Formula, Symmetry, Case, Method, Remark, Volume [Å³/atom], measured
Al3B4N7, R3m, -, PBEsol, -, 7.8, -
Ga2SbSe, P4/mmm, -, r2SCAN, -, 22.1, -
PtPd2Zn, Pmmm, -, PET-MAD-S 1.6 (machine-learned potential), -, 14.5, -
MnIr3, P4/mmm, +2.25% biaxial strain in the (110) plane, r2SCAN, not the ground state, 14.4, -
C2H3AgClN, P21/m, at 6 GPa, PBEsol+D3, -, 10.2, -
Y2In, P6_3/mmc, -, PBEsol, -, 27.3, volume = 28.26 Å³/atom (diffraction)
B1 scandium monosulfide, -, uniaxial strain ∥ [001]: -1.5%, rev-vdW-DF2, -, 17.2, unstrained ScS (Fm-3m): volume = 17.23 Å³/atom (diffraction)
Sr2Ca4TeSe5, C2, -, r2SCAN, -, 28.8, -